{"formula": "orthorhombic tetraindium triselenide (In4Se3)", "sg": "Pnnm", "case": "H_i center", "xc": "the study of a defect (r2SCAN+rVV10, against HSE06's band edges)", "defect formation enthalpy at mid-gap EF under the growth conditions most favourable to the defect [eV]": 1.05}
{"formula": "HgBeO2", "sg": "I-4m2", "xc": "r2SCAN+rVV10", "ΔEf [eV per atom]": -1.47}
{"formula": "orthorhombic HfO10Sn4", "sg": "Cmmm", "case": "(100)-oriented surface", "xc": "DFT (r2SCAN)", "E_vac − E_VBM [eV]": 7.59}
{"formula": "Sc6Al2N", "sg": "Fm-3m", "case": "(311) surface", "xc": "DFT (r2SCAN)", "surface energy γ [J m-2]": 1.55}
{"formula": "orthorhombic BaHLuO2", "sg": "Imma", "xc": "DFT (r2SCAN)", "ΔEf [eV per atom]": -2.64}
{"formula": "Zn2WO4", "sg": "C2/c", "xc": "r2SCAN+U", "shear modulus of elasticity [GPa]": 45, "tensile modulus [GPa]": 117}
{"formula": "triclinic O12SnV4", "sg": "P-1", "xc": "DFT (r2SCAN)", "calculated density [g/cc]": 4.19, "energy above the convex hull of competing phases [meV atom⁻¹]": 32, "cohesive energy (E_coh) [eV per atom]": 5.61}
{"formula": "orthorhombic Ag2Se3Si", "sg": "Imm2", "case": "(100)-oriented surface", "xc": "DFT (r2SCAN)", "surface energy γ [J m-2]": 0.16}
{"formula": "Ag5CuV2O8", "sg": "P1", "case": "gap: HSE06, wavelength: 589, thickness: 500", "xc": "r2SCAN with independent particles and HSE06's gap, where absorption reaches 1 per μm", "remark": "by direct transitions alone, 0.41 eV above the indirect gap", "optical absorption edge taken at α = 1 μm⁻¹ [eV]": 2.30}
{"formula": "Eu2Mn5Al12", "sg": "R-3m", "xc": "DFT (r2SCAN)", "elongation of the equilibrium crystal shape": 1, "Wulff shape flatness": 1.07, "dominant facet family's share of the equilibrium crystal shape (ECS) area [%]": 38, "surface energy weighted by Wulff facet area fractions [J m-2]": 1.25, "energy of formation for a particle 5 nanometres in size [eV per atom]": -0.151, "sphericity of the Wulff shape": 0.96}
{"formula": "NiAs-type titanium monoantimonide", "sg": "P6_3/mmc", "xc": "r2SCAN+rVV10", "remark": "the magnetic order is undecided", "largest atomic magnetic moment [Bohr magnetons]": 0.29, "magnetization [T]": 0.00, "absolute value of the spin polarization at EF [%]": 0.00, "energy change from FM to the most stable non-FM ordering [meV per magnetic atom]": -2}
{"formula": "triclinic Cu21IrMg14Rh6", "sg": "P1", "case": "(111)-oriented surface", "xc": "DFT (r2SCAN)", "adsorption energy of intact CH4 (r²SCAN) [eV]": -0.08}
{"formula": "rhombohedral As2CdMgSeSr2", "sg": "R3m", "case": "start: r²SCAN", "xc": "G0W0 from r2SCAN", "smallest vertical quasi-particle gap at the G₀W₀ level with an r²SCAN reference [eV]": 1.92, "offset of the smallest direct gap above the band gap in G0W0 starting from r2SCAN [eV]": 0.00}
{"formula": "orthorhombic Au2BiLa4Y", "sg": "P2_12_12_1", "case": "neutral V_Bi center", "xc": "r2SCAN+rVV10", "total magnetic moment change ΔM upon vacancy formation [Bohr magnetons]": 0.20}
{"formula": "orthorhombic Au4CuTa5", "sg": "Cmmm", "xc": "DFT (PBEsol)", "ΔEf [eV per atom]": -0.05}
{"formula": "Fe2Co3Ga", "sg": "P-3m1", "xc": "DFT (r2SCAN)", "largest atomic magnetic moment [Bohr magnetons]": 3.00, "magnetization [T]": 1.70, "absolute value of the spin polarization at EF [%]": 65, "energy change from FM to the most stable non-FM ordering [meV per magnetic atom]": 116}
{"formula": "hexagonal Br3LiPb3Se4Si", "sg": "P6_3", "xc": "hybrid DFT (HSE06)", "net magnetic moment μ [μB per atom]": 0.00}
{"formula": "tetragonal B2C2Lu", "sg": "P4/mbm", "xc": "DFT (r2SCAN)", "shear modulus of elasticity [GPa]": 128, "tensile modulus [GPa]": 314}
{"formula": "BeAl2O4", "sg": "Fd-3m", "xc": "DFT-LDA", "net magnetic moment μ [μB per atom]": 0.00}
{"formula": "orthorhombic In2O4Pb", "sg": "Pnma", "xc": "r2SCAN+rVV10", "bulk modulus B [GPa]": 149}
{"formula": "defect chalcopyrite HgIn2Te4", "sg": "I-4", "observed": "band gap 0.86 eV", "xc": "hybrid DFT (HSE06)", "theoretical lowest direct bandgap [eV]": 1.30}
{"formula": "monoclinic B2Eu3O6", "sg": "C2/c", "observed": "B2Eu3O6 (rhombohedral, R-3c): density 6.31 g/cm³ (single crystal)", "xc": "DFT (r2SCAN)", "calculated density [g/cc]": 6.43, "energy above the convex hull of competing phases [meV atom⁻¹]": 4, "cohesive energy (E_coh) [eV per atom]": 6.32}
{"formula": "orthorhombic CMoV", "sg": "Pna2_1", "xc": "DFT (r2SCAN)", "bulk modulus B [GPa]": 286}
{"formula": "wurtz-stannite CdLi2S4Sn", "observed": "band gap 3.26 eV (powder, diffuse reflectance)", "xc": "hybrid DFT (HSE06)", "theoretical band gap [eV]": 3.07}